According to DFT (r2SCAN), LuCo2Si2 in I4/mmm has a cell volume per atom of 13.9 Å^3/atom.
According to r²SCAN+rVV10, for one domain at 0 K, Sr2I3Br in P2_1, no. 4 has an abs(d33) of 0.0 pC/N.
According to r²SCAN+rVV10, LaRuCH2 in P4/mmm, no. 123 has a heat of formation of -0.38 eV atom⁻¹.
According to DFT (r2SCAN), Rb2ZnTiO4 in Cc has a density of 4.21 g/cc, a decomposition energy (negative if stable) of 6 meV per atom and an atomisation energy per atom of 4.75 eV atom⁻¹.
Experiment gives Ca3SnO (Pm-3m) a volume of 22.59 Å³/atom (diffraction). According to DFT (r2SCAN), antiperovskite Ca3SnO has a cell volume per atom of 22.4 Å^3/atom.
According to DFT (r2SCAN), TiOBr2 in Imm2, no. 44 has a magnetic moment per atom of 0.00 μ_B/atom.
According to DFT (r2SCAN), Pd3CuH2 in R-3m, no. 166 has a cell volume per atom of 10.3 Å^3/atom.
According to r²SCAN+rVV10, Sr2PBr in R-3m has a heat of formation of -1.83 eV atom⁻¹.
At the DFT (r2SCAN) level, AgGa in Pnma, no. 62 shows a density of 8.45 g/cc, a decomposition energy (negative if stable) of 27 meV per atom, an atomisation energy per atom of 2.84 eV atom⁻¹ and a D(EF) of 0.23 per eV per atom.
According to BEEF-vdW, Na2BaPb in F-43m, no. 216 has a magnetic moment per atom of 0.00 μ_B/atom.
At the DFT-LDA level, KBSe2 in Fddd, no. 70 (compare: mixture) shows a V0 (LDA) of 23.13 Å^3/atom and a LDA formation energy of -0.585 eV atom⁻¹.
According to DFT (r2SCAN), IrBr2F2 in Cmmm, no. 65 has a smallest eigenvalue of the plasma frequency tensor of 2.01 eV, a solar absorptance αs (flat surface) of 74 %, a localised surface plasmon Q factor (−ε1/ε2) for 633 nm light of 0.00, a reflectivity at 633 nm of 22 % and a daylight transmittance at a film thickness of 10 nm of 75 %.